Calculated properties

CaSrZr₂O₆ (P4/mmm) was studied in PBEsol, where its calculated density equals 4.865 g/cm³, its mean NN distance equals 2.223 Å, its lattice parameter along the a axis equals 5.809 Å, its unit cell dimension c equals 4.107 Å and its average distance from the Zr site to its 6 nearest neighbors equals 2.054 Å.
Within PET-MAD-S 1.6+D3(BJ) (machine-learned potential), MgCd4ZnTe6 (Cm) is found to have an E_form of -0.63 eV/atom.
Within PBE, KScTi₂O₆ (Amm2) is found to have a calculated density of 3.719 g/cm³, a mean NN distance of 1.968 Å, a lattice parameter along the a axis of 7.686 Å, a lattice parameter b of 5.498 Å, a unit cell dimension c of 5.829 Å and an average distance from the Ti site to its 6 nearest neighbors of 2.004 Å.
PdAu₂In₃ (R3m) (at 8 gigapascals) was studied in PET-OMat-S (machine-learned potential), where its mean atomic volume equals 21.2 Å³/atom.
Within HSE06@PBE, CuAu-ordered GaAlAs₂ (P4̄m2) (-1.5% uniaxial deformation along [100]) is found to have a calculated E_gap of 1.74 eV.
PtAgIr₃ (R3m) was studied in PET-OMAD-S (machine-learned potential) (remark: without LO-TO splitting), where its maximum zone-center phonon frequency (no LO-TO splitting) equals 202 cm-1.
Within PBEsol, PtMn₃ (Pm3̄m) (remark: not the ground state) is found to have a mean atomic volume of 11.6 Å³/atom.
Within MACE-MPA-0 (machine-learned potential), Mg₂SiGeO₆ (R3) is found to have an E_form of -2.49 eV/atom.
Ti₃Al (Fm3̄m) was studied in LDA, where its wavenumber of the lowest-lying optical phonon at the Brillouin zone centre (negative if imaginary) equals 171.3 cm-1.
InN (F-43m) (+2% uniaxial strain along [111]) was studied in LDA, where its wavenumber of the lowest-lying optical phonon at the Brillouin zone centre (negative if imaginary) equals 459.0 cm-1.
Within PET-MAD-S 1.6 (machine-learned potential), Ge₂ScGaTe₅ (P3m1) (remark: doubtful: it includes the strain energy of another functional's geometry) is found to have an E_form of -0.47 eV/atom.
Within PBE, Y₂Sc₂AlIn₃N₈ (P2) (-1.5% uniaxial deformation along [001]) is found to have a lattice parameter along the a axis of 5.657 Å, a lattice parameter b of 6.673 Å, a unit cell dimension c of 5.597 Å, a calculated density of 6.214 g/cm³, a mean NN distance of 2.227 Å and a shortest Sc–neighbor distance in the first coordination shell of 2.219 Å.
Co2Cu2InTl (P-6m2) was studied in PBE, where its magnetization M equals 0.40 μB per atom.
Within r2SCAN, Cs2SnI6 (Fm-3m) (-3% biaxial strain in the (001) plane, other dimensions held) (remark: without LO-TO splitting) is found to have a maximum zone-center phonon frequency (no LO-TO splitting) of 165 cm-1.
Within PET-MAD-S 1.6 (machine-learned potential), NaAgIBr (R3m) is found to have a wavenumber of the lowest-lying optical phonon at the Brillouin zone centre (negative if imaginary) of 48.13 cm-1.
PtNiAl2 (P21) (-1.6% biaxial strain in the (010) plane) was studied in PBEsol, where its calculated E_gap equals 0.00 eV.
Within PBE, Cu₂NF (P4̄m2) (-0.8% (001) biaxial strain) is found to have a lattice parameter along the a axis of 2.918 Å, a unit cell dimension c of 5.635 Å, a calculated density of 5.543 g/cm³, a mean NN distance of 1.958 Å, a shortest Cu–neighbor distance in the first coordination shell of 1.882 Å and a longest Cu–neighbour distance in the first coordination sphere of 1.882 Å.
Within PBE+D3(BJ), bismuthinite (Bi₂S₃) (Pnma) (+1.2% (001) biaxial strain) is found to have an energy difference ΔE with respect to the unstrained lattice of 1.511 meV atom⁻¹ and a mean in-plane stress σ_∥ (positive = tensile) of 0.933 GPa.
Within PBE+D3(BJ), Mg₇PbSe₆Te₂ (Amm2) (+1.2% uniaxial deformation along [001]) is found to have a mean atomic volume of 29.7 Å³/atom.
Within HSE06, GeSnSSe (R3m) (under biaxial strain of +2% in the (0001) plane, other dimensions fixed) is found to have a calculated E_gap of 0.38 eV.
Within GW (G0W0 from PBE), cubic RbPbBr₃ (Pm3̄m) (at 6 gigapascals) is found to have a calculated minimum vertical band gap of 1.585 eV.
Si₂GeSn (R3m) (under biaxial strain of -3.6% in the (0001) plane, other dimensions fixed) was studied in PBEsol, where its electronic DOS in a window of about ±0.2 eV centered on the Fermi energy equals 0.152 states/eV per atom, its mean magnitude of the group velocity on the Fermi surface equals 4.836 10⁵ m/s, its energy difference ΔE with respect to the unstrained lattice equals 34.78 meV atom⁻¹ and its mean in-plane stress σ_∥ (positive = tensile) equals -6.693 GPa.
In₃Ga₂P₂As₃ (R3m) (at 2 gigapascals) was studied in r2SCAN, where its calculated E_gap equals 0.44 eV.
Mg16Sc6Co7 (Fm-3m) was studied in PBE, where its E_form equals 0.05 eV/atom.
AuCu3-type ThSn₃ (Pm3̄m) (-2% (001) biaxial strain) was studied in rSCAN, where its electronic DOS in a window of about ±0.2 eV centered on the Fermi energy equals 0.656 states/eV per atom, its mean magnitude of the group velocity on the Fermi surface equals 6.204 10⁵ m/s and its mean in-plane stress σ_∥ (positive = tensile) equals -1.258 GPa.
ZnSiO₃ (R32) (+3.6% uniaxial deformation along [0001]) was studied in LDA, where its mean atomic volume equals 8.9 Å³/atom. When unstrained ZnSiO3 (C2/c) is measured, the volume is 11.05 Å³/atom (diffraction).
Ba₃ZrTi₂O₉ (Pmm2) (-2.4% strain along [010], no Poisson relaxation) was studied in PET-OMat-S (machine-learned potential), where its energy difference ΔE with respect to the unstrained lattice equals 7.202 meV atom⁻¹ and its uniaxial stress (tension positive) equals -7.004 GPa.
Within MS2, ScVNb₂O₈ (C222) (at the lattice parameters of ScAlNb₂O₈) is found to have a calculated E_gap of 0.00 eV.
Ge₄S₂SeTe (Cm) (+1.5% uniaxial deformation along [001]) was studied in PET-OMAD-S (machine-learned potential), where its mean atomic volume equals 22.2 Å³/atom.
Within LDA, rock-salt TaC (Fm-3m) is found to have an electronic DOS in a window of about ±0.2 eV centered on the Fermi energy of 0.318 states/eV per atom and a mean magnitude of the group velocity on the Fermi surface of 9.491 10⁵ m/s.
Within LDA, HfGeTi₂O₈ (Pmm2) (+0.75% shear deformation between [010] and [001]) is found to have a hole effective mass m_h* harmonically averaged over directions of 2.284 m₀.
Within PBEsol, TiWO₅ (Pm) (-3.6% uniaxial deformation along [001]) is found to have a longest W–neighbour distance in the first coordination sphere of 2.116 Å and a mean lateral strain ε_lat of 0.623 %.